Relaxed structures from a DFT study of interstitial Fe in LiNbO3 (R3c)

They can include metastable forms and reference structures, such as a clean host or a free molecule. Learned potentials proposed many of the starting structures, and made any amorphous part.

A periodic cell (FeLi38Nb38O114, charge +3, atomic moments summing to 4.8 μB), relaxed in r2SCAN with forces of up to 0.10 eV/Å left:
191
Lattice="7.7065 10.3818 4.6279 12.8441 -1.4831 -4.6279 -5.1376 11.8649 -4.6279" pbc="T T T"
Li 7.721 10.359 -8.852
O 6.13 10.508 -7.666
O 8.595 11.671 -7.659
O 8.371 8.949 -7.645
Li 5.129 8.899 -6.943
Li 10.269 8.89 -6.936
Li 7.714 13.347 -6.945
Nb 10.272 5.941 -6.223
Nb 2.558 10.372 -6.233
Nb 7.711 10.382 -6.168
Nb 10.26 14.832 -6.233
O 12.144 3.017 -5.369
O 9.262 4.572 -5.372
O 6.802 5.741 -5.362
O 11.95 5.744 -5.363
O 4.443 7.47 -5.364
O 1.558 9.024 -5.36
O 11.855 9.014 -5.359
O 4.237 10.196 -5.371
O 1.888 11.927 -5.374
O 12.17 11.916 -5.367
O 4.14 13.479 -5.374
O 9.278 13.475 -5.362
O 11.955 14.642 -5.36
O 6.812 14.656 -5.376
O 9.604 16.379 -5.355
O 9.593 7.474 -5.349
O 6.707 9.009 -5.35
O -0.913 10.229 -5.346
O 9.393 10.21 -5.338
O 7.007 11.929 -5.349
O 11.881 17.912 -5.338
Li 10.256 2.965 -4.655
Li 2.552 7.426 -4.632
Li 7.7 7.418 -4.629
Li 12.823 7.402 -4.627
Li 0.011 11.873 -4.623
Li 5.123 11.867 -4.642
Li 10.278 11.869 -4.65
Li 7.703 16.311 -4.623
Li 12.839 16.298 -4.599
Nb 12.867 13.366 -3.97
Nb 10.273 -0.003 -3.9
Nb 7.707 4.459 -3.913
Nb 12.839 4.458 -3.917
Nb -0.008 8.893 -3.913
Nb 5.123 8.895 -3.919
Nb 10.289 8.894 -3.91
Nb -2.564 13.334 -3.913
Nb 2.557 13.359 -3.937
Nb 7.694 13.367 -3.919
Nb 10.247 17.803 -3.902
Nb 15.42 17.793 -3.927
O 8.598 -0.172 -3.074
O 10.966 1.542 -3.08
O 8.701 3.079 -3.07
O 13.846 3.093 -3.051
O 11.166 4.274 -3.052
O 13.529 5.997 -3.051
O 6.123 7.532 -3.054
O 5.81 10.445 -3.071
O 10.977 10.444 -3.056
O 16.196 10.411 -3.062
O 3.559 11.987 -3.064
O 8.706 12.004 -3.062
O 13.868 11.964 -3.071
O 0.889 13.159 -3.056
O 6.016 13.189 -3.063
O 11.18 13.177 -3.06
O 16.297 13.173 -3.056
O 16.404 16.442 -3.056
O 3.449 17.62 -3.053
O 13.734 17.614 -3.057
O 10.961 19.353 -3.067
O 5.809 1.545 -3.046
O 3.543 3.093 -3.049
O 6.027 4.266 -3.044
O 3.237 5.98 -3.043
O 8.394 5.998 -3.041
O 0.984 7.535 -3.043
O 11.287 7.534 -3.038
O -1.69 8.711 -3.048
O 3.444 8.71 -3.047
O 8.604 8.722 -3.049
O 13.758 8.73 -3.036
O 0.68 10.435 -3.043
O -1.585 11.974 -3.049
O -1.897 14.878 -3.048
O 3.235 14.898 -3.05
O 8.377 14.912 -3.047
O 13.528 14.874 -3.049
O 0.982 16.446 -3.045
O 6.115 16.447 -3.036
O 11.266 16.44 -3.049
O 8.584 17.634 -3.033
Li 7.696 10.398 -2.461
Li 7.7 1.487 -2.329
Li 5.142 5.93 -2.322
Li 10.286 5.936 -2.31
Li 15.391 5.93 -2.304
Li -0.008 5.956 -2.319
Li 2.566 10.379 -2.345
Li 12.84 10.366 -2.316
Li -0.009 14.817 -2.327
Li 5.123 14.832 -2.336
Li 10.261 14.86 -2.336
Li 15.418 14.855 -2.3
Li 7.688 19.284 -2.305
Nb 0.072 3.048 -1.652
Nb 10.336 11.926 -1.675
Nb 5.129 2.954 -1.613
Nb 10.273 2.974 -1.615
Nb 17.997 7.316 -1.647
Nb 2.567 7.39 -1.623
Nb 7.708 7.399 -1.629
Nb 12.849 7.407 -1.599
Nb 0.006 11.852 -1.608
Nb 5.097 11.878 -1.649
Nb 15.332 11.89 -1.636
Nb 2.548 16.341 -1.635
Nb 7.688 16.318 -1.599
Nb 12.842 16.332 -1.617
Nb 5.147 20.763 -1.616
O 1.777 0.056 -0.751
O 6.983 8.966 -0.766
O 17.337 8.993 -0.838
O 9.322 10.482 -0.794
O 17.12 11.631 -0.839
O 6.821 11.723 -0.798
O 4.441 13.409 -0.75
O 1.87 17.883 -0.754
O 4.112 1.596 -0.747
O 1.669 2.802 -0.724
O 6.797 2.793 -0.729
O 4.453 4.51 -0.725
O 9.591 4.518 -0.739
O 1.566 6.042 -0.746
O 6.713 6.06 -0.735
O 11.851 6.06 -0.716
O 4.237 7.236 -0.735
O 14.541 7.223 -0.747
O 9.369 7.252 -0.728
O 1.885 8.951 -0.722
O 12.179 8.962 -0.736
O 4.156 10.502 -0.747
O 14.427 10.502 -0.739
O 1.688 11.686 -0.724
O 11.962 11.697 -0.745
O 9.587 13.396 -0.742
O 14.719 13.394 -0.717
O 1.579 14.96 -0.74
O 6.7 14.952 -0.721
O 11.834 14.952 -0.733
O 4.231 16.147 -0.727
O 9.366 16.138 -0.728
O 7.01 17.87 -0.736
O 4.127 19.414 -0.748
O 1.71 20.693 -0.747
Li 2.57 4.458 0.031
Li 7.706 4.451 -0.006
Li 5.125 8.901 -0.035
Li 10.317 8.878 -0.008
Li 15.427 8.891 -0.025
Li 2.573 13.351 -0.037
Li 7.697 13.368 -0.049
Li 12.837 13.354 0.032
Li 5.136 17.828 0
Nb 7.792 10.406 0.448
Nb 5.118 5.917 0.678
Nb 10.266 5.927 0.698
Nb 2.54 10.326 0.654
Nb 12.838 10.373 0.709
Nb 10.301 14.832 0.665
Nb 5.095 14.887 0.664
O 8.562 14.625 1.544
O 3.469 5.765 1.585
O 5.834 7.506 1.559
O 10.915 7.499 1.578
O 3.584 9.029 1.574
O 13.829 9.021 1.58
O 8.629 9.108 1.599
O 11.152 10.207 1.571
O 6.069 10.306 1.592
O 8.349 11.877 1.579
O 6.049 13.4 1.574
O 5.818 16.357 1.589
Li 7.738 7.423 2.273
Fe 5.143 11.846 2.338
Li 10.282 11.857 2.288
Li 7.716 10.397 2.957
O 6.717 11.939 3.788

A periodic cell (FeLi38Nb38O114, charge +6, atomic moments summing to 2.1 μB), relaxed in r2SCAN with forces of up to 0.12 eV/Å left:
191
Lattice="7.7065 10.3818 4.6279 12.8441 -1.4831 -4.6279 -5.1376 11.8649 -4.6279" pbc="T T T"
Li 7.72 10.386 -9.229
O 8.4 8.97 -7.686
O 6.152 10.513 -7.684
O 8.633 11.717 -7.662
Li 5.157 8.899 -6.999
Li 7.603 13.321 -6.965
Li 10.252 8.891 -6.949
Nb 10.063 14.785 -6.375
Nb 10.241 5.915 -6.273
Nb 7.757 10.427 -6.268
Nb 2.572 10.417 -6.226
O 12.228 3.055 -5.397
O 6.848 5.738 -5.366
O 11.987 5.765 -5.383
O 4.486 7.468 -5.38
O 9.613 7.46 -5.36
O 1.564 9.042 -5.371
O 6.75 9.013 -5.368
O 11.841 9.025 -5.373
O -0.903 10.24 -5.371
O 4.254 10.22 -5.371
O 9.397 10.19 -5.357
O 7.027 11.92 -5.369
O 12.16 11.946 -5.385
O 1.881 11.954 -5.361
O 9.279 13.455 -5.376
O 6.83 14.625 -5.393
O 11.917 14.796 -5.364
O 9.315 4.556 -5.347
Li 2.571 7.415 -5.289
O 4.145 13.468 -5.347
O 9.649 16.322 -5.34
O 11.861 17.941 -5.336
Li 7.75 7.377 -4.672
Li 12.805 7.446 -4.691
Li 0.015 11.929 -4.676
Li 10.228 2.892 -4.645
Li 5.123 11.867 -4.631
Li 10.273 11.867 -4.611
Li 7.704 16.303 -4.606
Li 12.898 16.39 -4.606
Nb 12.702 4.42 -4.079
Nb 5.275 8.931 -4.031
Nb -0.101 9.005 -4.035
Nb -2.553 13.389 -3.958
Nb 10.26 -0.021 -3.93
Nb 7.727 4.446 -3.923
Nb 10.306 8.86 -3.948
Nb 7.668 13.344 -3.902
Nb 12.876 13.32 -3.903
Nb 2.574 13.364 -3.929
Nb 10.29 17.796 -3.86
Nb 15.43 17.798 -3.911
O 13.823 5.912 -3.156
O 8.592 -0.188 -3.061
O 10.934 1.555 -3.084
O 3.569 3.084 -3.056
O 13.815 3.081 -3.104
O 3.353 5.946 -3.114
O 0.901 7.471 -3.11
O 11.33 7.49 -3.095
O -1.687 8.718 -3.064
O 8.607 8.715 -3.056
O 13.735 8.692 -3.069
O 3.451 8.83 -3.103
O 5.823 10.444 -3.053
O -1.574 12.005 -3.055
O 8.703 11.988 -3.069
O 13.853 11.951 -3.066
O 16.277 13.133 -3.055
O 11.166 13.164 -3.089
O 8.37 14.887 -3.061
O 13.538 14.873 -3.053
O -1.836 14.967 -3.056
O 6.125 16.43 -3.055
O 3.435 17.597 -3.086
O 13.754 17.607 -3.06
O 5.826 1.55 -3.026
O 8.725 3.091 -3.049
O 6.05 4.253 -3.048
O 11.194 4.318 -3.032
O 8.378 6.001 -3.038
O 6.091 7.548 -3.03
O 0.684 10.398 -3.019
O 10.971 10.409 -3.045
O 16.119 10.379 -3.007
O 3.573 12.008 -3.042
O 0.898 13.134 -3.049
O 6.01 13.17 -3.025
O 3.216 14.908 -3.037
O 0.889 16.449 -2.99
O 11.287 16.414 -3.036
O 16.409 16.424 -3.029
O 8.614 17.609 -3.019
O 10.967 19.32 -2.995
Li -0.102 5.873 -2.467
Li 5.224 5.869 -2.411
Li 2.571 10.488 -2.411
Li 0.053 14.761 -2.385
Li 10.269 14.82 -2.401
Li 7.701 19.272 -2.381
Li 7.716 1.489 -2.325
Li 10.273 5.94 -2.283
Li 7.711 10.417 -2.332
Li 12.865 10.381 -2.292
Li 5.114 14.829 -2.309
Li 15.412 14.806 -2.317
Nb 2.568 7.409 -2.243
Li 15.44 5.913 -1.835
Nb 0.033 2.883 -1.67
Nb 7.756 7.47 -1.662
Nb 10.296 11.794 -1.657
Nb -0.073 11.887 -1.661
Nb 5.08 20.787 -1.654
Nb 10.269 2.941 -1.602
Nb 5.16 2.991 -1.614
Nb 18.031 7.395 -1.603
Nb 12.845 7.451 -1.601
Nb 5.11 11.859 -1.609
Nb 15.412 11.87 -1.585
Nb 2.584 16.349 -1.609
Nb 7.677 16.291 -1.605
Nb 12.877 16.287 -1.607
O 9.614 4.512 -0.755
O 4.45 4.557 -0.753
O 11.864 6.053 -0.765
O 17.299 8.943 -0.772
O 17.095 11.662 -0.751
O 9.573 13.378 -0.755
O 1.489 15.002 -0.775
O 9.374 16.11 -0.754
O 1.904 17.901 -0.755
O 7.014 17.854 -0.754
O 1.908 0.091 -0.726
O 4.153 1.641 -0.718
O 1.694 2.801 -0.734
O 6.815 2.823 -0.713
O 6.657 6.103 -0.747
O 1.748 6.197 -0.655
O 9.372 7.244 -0.736
O 14.515 7.195 -0.714
O 12.163 8.936 -0.727
O 7.023 8.971 -0.745
O 4.11 10.474 -0.738
O 9.266 10.503 -0.74
O 14.398 10.498 -0.744
O 19.579 10.509 -0.732
O 1.661 11.63 -0.746
O 6.793 11.681 -0.731
O 11.946 11.677 -0.747
O 4.426 13.388 -0.719
O 14.739 13.399 -0.719
O 6.682 14.937 -0.726
O 11.868 14.932 -0.748
O 4.216 16.125 -0.712
O 4.148 19.422 -0.737
O 1.678 20.608 -0.724
O 4.032 7.331 -0.648
O 1.904 8.738 -0.644
Li 2.595 4.444 -0.151
Li 5.154 8.933 -0.063
Li 7.654 13.33 -0.055
Li 2.543 13.42 -0.06
Li 7.783 4.445 -0.037
Li 10.278 8.909 0.019
Li 15.405 8.895 -0.02
Li 12.865 13.346 -0.001
Li 5.138 17.778 -0.019
Fe 2.561 7.426 0.468
Nb 5.253 5.924 0.626
Nb 2.517 10.503 0.631
Nb 10.238 14.683 0.585
Nb 10.285 5.921 0.695
Nb 7.654 10.374 0.671
Nb 12.865 10.397 0.726
Nb 5.116 14.801 0.709
O 3.345 6.05 1.451
O 3.349 8.785 1.473
O 5.963 10.179 1.533
O 5.797 7.493 1.552
O 10.933 7.476 1.575
O 8.669 9.042 1.592
O 13.843 9.021 1.575
O 11.167 10.199 1.564
O 8.387 11.925 1.568
O 6.14 13.473 1.599
O 8.633 14.675 1.589
O 5.785 16.362 1.578
Li 7.718 7.395 2.303
Li 10.315 11.848 2.291
Li 5.139 11.856 2.341

A periodic cell (FeLi38Nb38O114, charge +5, atomic moments summing to 2.9 μB), relaxed in r2SCAN:
191
Lattice="7.7065 10.3818 4.6279 12.8441 -1.4831 -4.6279 -5.1376 11.8649 -4.6279" pbc="T T T"
Li 7.713 10.376 -9.229
O 8.389 8.963 -7.688
O 6.143 10.516 -7.684
O 8.625 11.713 -7.666
Li 5.148 8.907 -7.004
Li 10.242 8.884 -6.955
Li 7.672 13.359 -6.939
Nb 7.759 10.434 -6.278
Nb 10.291 5.907 -6.238
Nb 2.569 10.419 -6.231
Nb 10.231 14.808 -6.226
O 12.229 3.047 -5.384
O 6.844 5.743 -5.356
O 11.994 5.742 -5.369
O 4.483 7.476 -5.373
O 9.614 7.457 -5.354
O 1.562 9.044 -5.373
O 6.75 9.019 -5.367
O 11.845 9.01 -5.375
O -0.909 10.237 -5.368
O 4.251 10.221 -5.371
O 9.398 10.188 -5.363
O 7.036 11.919 -5.361
O 12.157 11.91 -5.362
O 1.882 11.955 -5.355
O 9.297 13.469 -5.352
O 6.828 14.625 -5.38
O 11.939 14.664 -5.401
O 9.313 4.555 -5.342
Li 2.57 7.417 -5.265
O 4.142 13.471 -5.346
O 9.601 16.369 -5.337
O 11.851 17.928 -5.338
Li 10.236 2.904 -4.657
Li 7.753 7.38 -4.679
Li 12.808 7.413 -4.684
Li 0.009 11.926 -4.678
Li 5.125 11.879 -4.628
Li 10.265 11.863 -4.601
Li 7.705 16.309 -4.638
Li 12.849 16.317 -4.638
Nb 12.768 4.344 -4.004
Nb 5.281 8.936 -4.035
Nb 10.311 8.857 -3.955
Nb -0.104 9.007 -4.035
Nb -2.552 13.4 -3.955
Nb 10.261 -0.007 -3.93
Nb 7.73 4.446 -3.921
Nb 2.56 13.372 -3.92
Nb 7.679 13.351 -3.9
Nb 12.845 13.366 -3.93
Nb 10.274 17.798 -3.857
Nb 15.424 17.775 -3.9
O 13.833 5.928 -3.154
O 8.593 -0.176 -3.058
O 10.951 1.557 -3.081
O 3.568 3.087 -3.052
O 13.858 3.097 -3.073
O 3.351 5.948 -3.104
O 0.904 7.474 -3.103
O 11.33 7.493 -3.093
O -1.682 8.718 -3.051
O 8.604 8.717 -3.061
O 13.734 8.7 -3.072
O 3.45 8.83 -3.102
O 5.82 10.448 -3.052
O -1.574 11.994 -3.062
O 8.704 11.986 -3.059
O 13.857 11.989 -3.081
O 11.173 13.153 -3.056
O 13.53 14.896 -3.058
O -1.878 14.964 -3.094
O 6.134 16.432 -3.057
O 3.452 17.605 -3.08
O 5.827 1.555 -3.024
O 8.727 3.09 -3.047
O 6.051 4.255 -3.041
O 11.207 4.31 -3.017
O 8.383 6 -3.036
O 6.091 7.55 -3.031
O 0.692 10.4 -3.03
O 10.967 10.405 -3.038
O 16.11 10.392 -3.02
O 3.568 12.014 -3.04
O 16.294 13.149 -3.045
O 0.889 13.16 -3.034
O 6.017 13.17 -3.024
O 3.238 14.913 -3.046
O 8.377 14.889 -3.049
O 11.263 16.437 -3.006
O 16.414 16.426 -3.024
O 0.943 16.45 -3.019
O 8.602 17.626 -3.005
O 13.745 17.612 -3.047
O 10.961 19.335 -3.007
Li -0.099 5.885 -2.412
Li 5.23 5.874 -2.414
Li 2.575 10.494 -2.412
Li 10.276 14.821 -2.375
Li 7.695 19.288 -2.376
Li 7.716 1.495 -2.314
Li 10.29 5.93 -2.288
Li 7.71 10.422 -2.328
Li 12.869 10.409 -2.312
Li -0.004 14.846 -2.289
Li 5.125 14.835 -2.315
Li 15.418 14.821 -2.314
Nb 2.568 7.417 -2.234
Li 15.412 5.934 -1.831
Nb 0.024 2.887 -1.668
Nb 7.764 7.476 -1.668
Nb 10.295 11.794 -1.651
Nb -0.081 11.886 -1.668
Nb 5.066 20.784 -1.651
Nb 10.272 2.942 -1.599
Nb 5.154 2.994 -1.609
Nb 18.024 7.39 -1.597
Nb 12.846 7.468 -1.596
Nb 5.108 11.866 -1.61
Nb 15.393 11.881 -1.598
Nb 2.592 16.325 -1.598
Nb 7.676 16.297 -1.602
Nb 12.876 16.297 -1.602
O 9.618 4.513 -0.753
O 6.66 6.105 -0.758
O 11.868 6.062 -0.771
O 17.297 8.942 -0.772
O 14.39 10.506 -0.751
O 1.66 11.614 -0.757
O 17.082 11.665 -0.754
O 1.56 14.972 -0.753
O 1.903 17.883 -0.751
O 1.892 0.081 -0.735
O 4.149 1.633 -0.727
O 1.688 2.789 -0.746
O 6.814 2.822 -0.714
O 4.446 4.553 -0.741
O 9.373 7.248 -0.735
O 14.514 7.234 -0.71
O 12.153 8.946 -0.722
O 7.019 8.969 -0.746
O 4.113 10.475 -0.74
O 9.262 10.5 -0.734
O 19.571 10.507 -0.734
O 6.789 11.678 -0.728
O 11.943 11.68 -0.735
O 4.427 13.391 -0.713
O 9.573 13.378 -0.74
O 14.732 13.41 -0.718
O 6.691 14.934 -0.726
O 11.863 14.941 -0.742
O 4.247 16.135 -0.718
O 9.37 16.114 -0.745
O 7.007 17.854 -0.742
O 4.142 19.416 -0.734
O 1.669 20.599 -0.724
O 1.759 6.189 -0.642
O 4.038 7.329 -0.641
O 1.91 8.733 -0.641
Li 2.592 4.421 -0.057
Li 5.152 8.934 -0.057
Li 7.651 13.327 -0.05
Li 7.783 4.446 -0.019
Li 10.277 8.91 0.027
Li 15.409 8.904 -0.009
Li 2.535 13.416 -0.02
Li 12.861 13.355 0
Li 5.132 17.783 0
Fe 2.569 7.417 0.478
Nb 5.268 5.921 0.625
Nb 2.515 10.502 0.626
Nb 10.233 14.69 0.594
Nb 10.289 5.925 0.698
Nb 7.651 10.373 0.673
Nb 12.858 10.407 0.728
Nb 5.121 14.814 0.708
O 3.365 6.051 1.474
O 3.354 8.79 1.475
O 5.961 10.175 1.535
O 5.804 7.49 1.554
O 10.94 7.482 1.572
O 8.665 9.034 1.59
O 13.841 9.034 1.58
O 11.165 10.204 1.57
O 8.381 11.925 1.565
O 6.141 13.474 1.595
O 8.63 14.684 1.599
O 5.796 16.366 1.587
Li 7.716 7.384 2.317
Li 10.306 11.846 2.3
Li 5.127 11.858 2.341

A periodic cell (FeLi16Nb16O48, charge +2, atomic moments summing to 3.9 μB), relaxed in r2SCAN with forces of up to 0.39 eV/Å left:
81
Lattice="-5.1376 -8.8986 0 -10.2753 0 0 -5.1376 -2.9662 -9.2559" pbc="T T T"
Li -15.449 -11.855 -9.237
Li -12.848 -7.383 -9.241
Li -7.718 -7.405 -9.216
Li -15.409 -2.975 -9.239
Nb -12.848 -10.37 -8.862
Nb -18.008 -10.334 -8.531
Nb -15.449 -5.952 -8.531
Nb -10.243 -5.927 -8.533
O -14.489 -10.57 -7.653
O -12.204 -8.868 -7.652
O -11.962 -6.126 -7.657
O -6.841 -6.112 -7.652
O -14.757 -4.376 -7.654
O -11.852 -2.826 -7.653
O -9.388 -10.538 -7.631
O -17.307 -8.819 -7.648
O -14.456 -7.286 -7.626
O -9.287 -7.297 -7.648
O -9.593 -4.404 -7.624
O -6.745 -2.797 -7.65
Li -10.267 -8.873 -6.951
Li -12.853 -4.443 -6.987
Li -15.45 -8.884 -6.949
Li -7.709 -4.47 -6.949
Fe -12.863 -10.374 -6.401
Nb -12.831 -7.328 -6.253
Nb -10.368 -2.968 -6.251
Nb -5.103 -3.017 -6.25
Nb -7.721 -7.407 -6.205
O -11.089 -10.345 -5.363
O -13.774 -8.855 -5.368
O -8.584 -3.022 -5.357
O -16.104 -10.327 -5.338
O -8.738 -8.772 -5.346
O -16.312 -7.607 -5.339
O -11.199 -7.59 -5.332
O -13.562 -5.857 -5.334
O -8.393 -5.846 -5.347
O -11.287 -4.346 -5.34
O -6.142 -4.31 -5.339
O -13.736 -3.125 -5.328
Li -7.724 -10.342 -4.621
Li -10.261 -5.934 -4.624
Li -5.173 -5.941 -4.622
Li -7.72 -1.481 -4.118
Nb -15.412 -8.893 -3.905
Nb -10.295 -8.892 -3.904
Nb -12.853 -4.437 -3.913
Nb -7.718 -4.43 -3.903
O -14.727 -7.343 -3.063
O -9.413 -4.615 -3.069
O -4.159 -1.371 -3.063
O -11.949 -9.095 -2.972
O -6.814 -9.091 -3.042
O -9.623 -7.353 -3.04
O -11.882 -5.812 -3.021
O -6.725 -5.786 -3.035
O -4.26 -4.611 -3.029
O -12.159 -2.912 -3.02
O -7.06 -2.904 -2.97
O -9.285 -1.332 -2.971
Li -7.717 -7.412 -2.534
Li -12.865 -7.442 -2.3
Li -10.256 -2.952 -2.298
Li -5.17 -2.934 -2.303
Nb -10.342 -5.91 -1.63
Nb -5.114 -5.881 -1.631
Nb -2.569 -1.52 -1.63
Nb -7.72 -1.473 -1.491
O -8.457 -8.852 -0.778
O -6.098 -7.324 -0.777
O -8.61 -6.049 -0.769
O -13.546 -8.818 -0.67
O -11.269 -7.268 -0.702
O -13.741 -6.101 -0.71
O -10.977 -4.37 -0.719
O -5.83 -4.407 -0.7
O -3.585 -2.85 -0.72
O -8.722 -2.848 -0.669
O -6.034 -1.654 -0.661
O -11.209 -1.649 -0.694

A periodic cell (FeLi16Nb16O48, charge +4, atomic moments summing to 2 μB), relaxed in r2SCAN with forces of up to 0.26 eV/Å left:
81
Lattice="-5.1376 -8.8986 0 -10.2753 0 0 -5.1376 -2.9662 -9.2559" pbc="T T T"
Li -10.259 -2.981 -9.23
Nb -17.861 -10.309 -8.842
Nb -15.394 -5.915 -8.598
Nb -10.366 -5.91 -8.573
Nb -12.857 -10.377 -8.549
O -17.384 -8.845 -7.684
O -14.418 -7.313 -7.679
O -12.012 -6.127 -7.685
O -6.847 -6.11 -7.695
O -14.727 -4.354 -7.662
O -9.689 -4.381 -7.663
O -6.694 -2.824 -7.685
O -14.514 -10.534 -7.648
O -9.453 -10.29 -7.573
O -11.983 -8.879 -7.608
O -9.466 -7.417 -7.596
O -11.957 -2.714 -7.638
Li -15.463 -8.915 -6.966
Li -12.8 -4.416 -6.975
Li -7.786 -4.377 -6.992
Fe -10.254 -8.917 -6.711
Li -17.988 -10.335 -6.285
Nb -12.969 -7.397 -6.265
Nb -7.666 -7.277 -6.306
Nb -5.138 -3.05 -6.277
Nb -10.305 -2.952 -6.231
O -10.938 -10.225 -5.46
O -8.784 -8.816 -5.481
O -11.11 -7.699 -5.493
O -16.241 -10.316 -5.362
O -13.899 -8.77 -5.37
O -8.422 -5.831 -5.376
O -11.316 -4.306 -5.37
O -8.633 -3.118 -5.36
O -13.735 -3.028 -5.364
O -16.386 -7.596 -5.342
O -13.524 -5.889 -5.337
O -6.137 -4.295 -5.331
Li -12.88 -10.343 -4.687
Li -10.305 -5.918 -4.716
Li -5.148 -5.937 -4.548
Li -2.586 -1.539 -4.187
Nb -15.477 -8.91 -3.907
Nb -12.844 -4.432 -3.901
Nb -7.724 -4.396 -3.928
Nb -10.286 -8.89 -3.814
O -14.814 -7.35 -3.072
O -9.565 -7.341 -3.062
O -11.847 -5.798 -3.052
O -4.27 -4.63 -3.09
O -7.051 -2.857 -3.055
O -6.864 -9.113 -2.999
O -11.988 -9.03 -3.039
O -6.758 -5.77 -3.048
O -9.416 -4.586 -3.037
O -12.21 -2.908 -2.966
O -4.181 -1.366 -2.975
O -9.317 -1.348 -3.039
Li -12.926 -7.348 -2.511
Li -10.322 -2.918 -2.359
Li -7.682 -7.424 -2.319
Li -5.172 -3 -2.325
Nb -10.208 -5.837 -1.668
Nb -5.203 -5.908 -1.639
Nb -7.757 -1.456 -1.627
Nb -2.603 -1.49 -1.502
O -11.224 -7.308 -0.774
O -13.746 -6.085 -0.813
O -5.846 -4.353 -0.763
O -13.608 -8.829 -0.705
O -8.405 -8.832 -0.661
O -6.17 -7.268 -0.747
O -8.607 -6.081 -0.692
O -10.957 -4.392 -0.7
O -8.737 -2.826 -0.719
O -11.184 -1.663 -0.671
O -6.099 -1.652 -0.696
O -3.583 -2.857 -0.636
Li -5.215 -8.861 -0.069
Li -12.858 -4.449 -0.08
Li -7.695 -4.407 -0.055
